At the GGA-PBE level, Cr4Ni2B in Fd-3m shows a V/N of 11 A^3/atom.

Experiment gives Ag2SO4 (Fddd) an optical gap of 3.86 eV (at room temperature, by diffuse reflectance, on a polycrystalline sample). At the mBJ level, orthorhombic silver sulphate in Fddd (-3% equibiaxial strain in (100)) shows a calculated E_gap of 3.4 eV.

At the GGA-PBEsol level, the sodium cesium selenide NaCsSe in P4/nmm (remark: without LO-TO splitting) shows a top zone-centre optical mode of 204 cm-1.

At the GGA-PBE level, SiGe in P3m1 (remark: doubtful: the smearing may have much effect on the result) shows a shear modulus (VRH average) of 50.32 GPa, a Hill-averaged Young's modulus of 123.2 GPa, an elastic stiffness c11 of 146.4 GPa and an elastic stiffness c12 of 48.56 GPa.

According to PET-OMAD-S (machine-learned potential), ordered Hf0.5Ti0.5O2 in C2/m has a V/N of 13 A^3/atom.

At the GGA-PBEsol level, Al3Pt2 in R-3m shows a calculated E_gap of 0.0 eV.

According to revPBE, ordered In0.5Ga0.5As in Aem2 (ε_[001] = -1.5%, uniaxial) has a strain energy E_s of 0.918 meV atom⁻¹ and a σ (uniaxial, tension positive) of -0.715 GPa.

According to GFN1-xTB (tight binding), Mo3WS5Se3 in P3m1 (+1.6% biaxial strain in the (0001) plane) (remark: doubtful: it relaxed to a cell whose proportions differ from the given one's by over 8%) has a calculated E_g^dir of 0.736 eV.